Simulation summary

compound & space group & case & method & result & experimental value \\
\hline
VZrS2Se2 & P-3m1 & +1.5% biaxial strain in the (0001) plane & PBE & net magnetic moment μ 0.19 μB/atom & - \\
Pb$_2$SnTiO$_6$ & #38 & - & PBEsol & wavenumber of the lowest-lying optical phonon at the Brillouin zone centre (negative if imaginary) -48.96 cm⁻¹; average ε$_∞$ 6.567; directionally averaged long-wavelength refractive index 2.563 & - \\
zinc-blende SnC & #216 & - & r²SCAN+rVV10 & theoretical bandgap energy 0.99 eV & - \\
α-SnO & #129 & relaxed from P4/nmm & r²SCAN+rVV10 & atomic volume 17.2 Å³/atom & volume = 17.46 Å³/atom (diffraction) \\
Ag$_2$CuSn & #11 & - & PBEsol & atomic volume 16.8 Å³/atom & - \\
W$_4$S$_7$Se & #156 & - & MACE-MPA-0+D3(BJ) (machine-learned potential) & atomic volume 18.2 Å³/atom & - \\
Sn$_2$S$_3$Se & #156 & - & PBE+D3(BJ) & atomic volume 23.2 Å³/atom & - \\
AlBr3 & - & sheet, on the lattice of IrBr3 & PET-OMat-S (machine-learned potential) & wavenumber of the lowest-lying optical phonon at the Brillouin zone centre (negative if imaginary) 63.65 cm⁻¹ & - \\